Simulation summary

Compound; Space group; Case; Theory; Remark; Result; lab value
NaPtGa2; R-3m, No. 166; (0001)-oriented surface; r2SCAN+rVV10; -; γ_surf 0.20 J/m^2; -
ZnBeTe2; Pmc21, No. 26; (110)-oriented surface; r2SCAN meta-GGA; -; IP 5.46 eV; -
NbMo7; P4/mmm; (100) surface; r2SCAN meta-GGA; -; γ_surf 2.98 J/m^2; -
LiGaBr4; I-4, No. 82; -; HSE06 hybrid DFT; -; "theoretical min. direct gap 5.03 eV; theoretical band gap with SOC 4.88 eV"; -
Cu2Ti5O11; P-1, No. 2; -; r2SCAN meta-GGA; -; volume per atom 12.7 Å³/atom; -
Ba2AuBi; Fm-3m, No. 225; -; r2SCAN meta-GGA; -; clamped-ion permittivity ε∞ computed with the r2SCAN functional 17.37; -
RbZn2VMoO8; C2/c, No. 15; -; r2SCAN meta-GGA; -; "elastic shear modulus 8 GPa; elastic modulus 23 GPa"; -
BaSrSn2Se4; P2, No. 3; (101)-oriented surface; r2SCAN+rVV10; -; γ_surf 0.31 J/m^2; -
LiNi2Si; Fm-3m; -; r2SCAN meta-GGA; -; total magnetic moment per atom 0.00 μB/atom; -
vaterite CaCO3; C2/c; -; r2SCAN meta-GGA; -; volume per atom 12.5 Å³/atom; volume = 12.03 Å³/atom (diffraction)
Ni22Ge7Se4; Amm2, No. 38; -; r2SCAN+rVV10; -; volume per atom 13.2 Å³/atom; -
KNaGa2Ti4O12; P21/m, No. 11; (001)-oriented surface; band alignment in G0W0 (on r2SCAN's bands); -; "ionisation potential of the most stable crystal face from one-shot GW 6.15 eV; G0W0 electron affinity of the most stable surface 0.78 eV"; -
CuRhO2; P63/mmc; -; r2SCAN+U; -; E_f -0.88 eV atom⁻¹; -
Mn7Al6B28; P6/m, No. 175; -; r2SCAN meta-GGA; -; "elastic shear modulus 134 GPa; elastic modulus 322 GPa"; -
TaNiPt; I4mm, No. 107; -; r2SCAN meta-GGA; -; volume per atom 14.6 Å³/atom; -
YAl3C3; P63/mmc, No. 194; H_i center; the study of a defect (r2SCAN, against HSE06's band edges); -; mid-gap defect formation energy in the most favourable chemical-potential limit 0.68 eV; -
Bi2Cr5O18; P1, No. 1; (10-2)-oriented surface; HSE06, as a correction to r2SCAN+rVV10; from the mean of two faces 0.3 eV apart; "ionisation energy calculated with HSE06 8.37 eV; E_vac − E_CBM (HSE06, most stable face) 5.35 eV"; -
Zr5Co4; I-43m, No. 217; -; r2SCAN meta-GGA; -; "volumetric mass density 7.41 g/cc; energy relative to competing phases 62 meV/atom; E_coh per atom 5.48 eV atom⁻¹; DOS at the Fermi level 0.59 per eV per atom"; -
Ca3NTe; Pm-3m, No. 221; (211)-oriented surface; r2SCAN meta-GGA; -; work function Φ 2.66 eV; -
GaAlSb2; I-42d, No. 122; -; r2SCAN meta-GGA; -; "elastic shear modulus 34 GPa; elastic modulus 84 GPa"; -
Li11Nb4O16; Cm, No. 8; -; r2SCAN meta-GGA; the magnetic order is undecided; "largest local moment 0.37 Bohr magnetons; magnetization 0.04 T; energy by which FM order is favored over the best competing order 0.1 meV per magnetic atom"; -
V2In2N; R-3m; -; r2SCAN meta-GGA; -; theoretical band gap 0.00 eV; -
B5CN4; Pmma, No. 51; copper dissolved at low concentration; r2SCAN meta-GGA; -; "solution energy of Cu 4.56 eV; ΔH_sol(Cu) at saturation 4.56 eV; Cu impurity relaxation volume Ω_rel 7.4 Å3; excess of the dissolution enthalpy at saturation over its element-referenced value 0.00 eV"; -
ZrNi4Cd; F-43m, No. 216; -; r2SCAN meta-GGA; -; theoretical band gap 0.00 eV; -
Sr3GeI2; C2/m, No. 12; -; HSE06 hybrid DFT; -; theoretical band gap 0.93 eV; -
Co6Pt18BP3; P4/mmm, No. 123; -; r2SCAN meta-GGA; -; "elastic shear modulus 74 GPa; elastic modulus 200 GPa"; -
Cs2MgSi4Te8; I-42m, No. 121; -; r2SCAN meta-GGA; -; "elastic shear modulus 3 GPa; elastic modulus 8 GPa"; -
Ba4ScHfTa2O12; R-3m, No. 166; (01-12)-oriented surface; r2SCAN meta-GGA; -; γ_surf 1.45 J/m^2; -
hexagonal Sc3In; P63/mmc, No. 194; -; r2SCAN meta-GGA; -; E_f -0.38 eV atom⁻¹; -
Ti15S28; P-3; -; r2SCAN+rVV10; -; bulk modulus B 50 GPa; -
TaV3Ru6; P21/m, No. 11; (001)-oriented surface; r2SCAN meta-GGA; -; work function Φ 4.31 eV; -
Pt6CuGe; Fm-3m, No. 225; -; r2SCAN meta-GGA; -; E_f -0.19 eV atom⁻¹; -